{"compound": "Ag2MnGeTe4", "space_group": "I-42m", "method": "r2SCAN+rVV10", "maximum spin moment within an atomic sphere [μ_B]": 4.36}
{"compound": "FeNiRhIr", "space_group": "Pmm2", "method": "r²SCAN", "maximum spin moment within an atomic sphere [μ_B]": 3.13}
{"compound": "Hf2Ti3In3", "space_group": "Immm", "method": "r²SCAN", "maximum spin moment within an atomic sphere [μ_B]": 1.02}
{"compound": "BaSrNiWO6", "space_group": "F-43m", "method": "r2SCAN+U", "maximum spin moment within an atomic sphere [μ_B]": 1.72}
{"compound": "Tl2OsBr2Cl4", "space_group": "C2/m", "method": "r2SCAN+rVV10", "maximum spin moment within an atomic sphere [μ_B]": 1.13}
{"compound": "Rb4LaNp3O12", "space_group": "C2/m", "method": "r2SCAN+U", "maximum spin moment within an atomic sphere [μ_B]": 1.68}
{"compound": "La5CrPb3", "space_group": "P-62m", "method": "r²SCAN", "maximum spin moment within an atomic sphere [μ_B]": 3.76, "ΔE (lowest non-altermagnetic order minus lowest altermagnetic order) [meV per magnetic atom]": -114}
{"compound": "CsMnInTe3", "space_group": "C2/c", "method": "r2SCAN+rVV10", "maximum spin moment within an atomic sphere [μ_B]": 4.32, "ΔE (lowest non-altermagnetic order minus lowest altermagnetic order) [meV per magnetic atom]": -31}
{"compound": "LiFe6Ge6", "space_group": "P6/mmm", "method": "r²SCAN", "maximum spin moment within an atomic sphere [μ_B]": 2.41, "ΔE (lowest non-altermagnetic order minus lowest altermagnetic order) [meV per magnetic atom]": -74}
{"compound": "Hf2MoCo", "space_group": "Fm-3m", "method": "r²SCAN", "maximum spin moment within an atomic sphere [μ_B]": 1.04}
{"compound": "K2ScPuS4", "space_group": "P2/m", "method": "r2SCAN+rVV10", "maximum spin moment within an atomic sphere [μ_B]": 4.68}
{"compound": "AlB2-type CrB2", "method": "r²SCAN", "maximum spin moment within an atomic sphere [μ_B]": 1.91, "expt.": "ordered moment = 0.5 μB (hexagonal C32 (AlB2-type), single crystal, for Cr, neutron scattering)"}
{"compound": "Li4Pa3NpSe8", "space_group": "R-3m", "method": "r²SCAN", "maximum spin moment within an atomic sphere [μ_B]": 3.74}
{"compound": "CrFe11Si4", "space_group": "R-3m", "method": "r²SCAN", "maximum spin moment within an atomic sphere [μ_B]": 2.70}
{"compound": "KCeFeSe3", "space_group": "Cmcm", "method": "r2SCAN+rVV10", "maximum spin moment within an atomic sphere [μ_B]": 3.30, "ΔE (lowest non-altermagnetic order minus lowest altermagnetic order) [meV per magnetic atom]": -41}
{"compound": "PbMnInCl5", "space_group": "C2/c", "method": "r2SCAN+U+rVV10", "maximum spin moment within an atomic sphere [μ_B]": 4.34}
{"compound": "Sc8Fe2In", "space_group": "Imm2", "method": "r²SCAN", "maximum spin moment within an atomic sphere [μ_B]": 2.11, "ΔE (lowest non-altermagnetic order minus lowest altermagnetic order) [meV per magnetic atom]": -14}
{"compound": "Mn4Zn5", "space_group": "I4/mmm", "method": "r²SCAN", "maximum spin moment within an atomic sphere [μ_B]": 3.74, "average spin splitting within 1 eV below the valence band maximum [eV]": 0.132, "average spin splitting within 1 eV above the conduction band minimum [eV]": 0.068, "largest transport spin polarization [%]": 8, "ΔE (lowest non-altermagnetic order minus lowest altermagnetic order) [meV per magnetic atom]": 25}
{"compound": "YCoF6", "space_group": "C2", "method": "r2SCAN+U", "maximum spin moment within an atomic sphere [μ_B]": 3.17}
{"compound": "V3Rh5", "space_group": "Amm2", "method": "r²SCAN", "maximum spin moment within an atomic sphere [μ_B]": 1.34}
{"compound": "FeNbS5", "space_group": "P21/m", "method": "r2SCAN+rVV10", "maximum spin moment within an atomic sphere [μ_B]": 3.41}
{"compound": "MgV(CO3)2", "space_group": "R-3", "method": "r2SCAN+U", "maximum spin moment within an atomic sphere [μ_B]": 2.31}
{"compound": "RbMnIO6", "space_group": "P312", "method": "r²SCAN", "maximum spin moment within an atomic sphere [μ_B]": 2.48}
{"compound": "KCeCdSe3", "space_group": "Cmcm", "method": "r2SCAN+rVV10", "maximum spin moment within an atomic sphere [μ_B]": 1.02, "ΔE (lowest non-altermagnetic order minus lowest altermagnetic order) [meV per magnetic atom]": -0.3}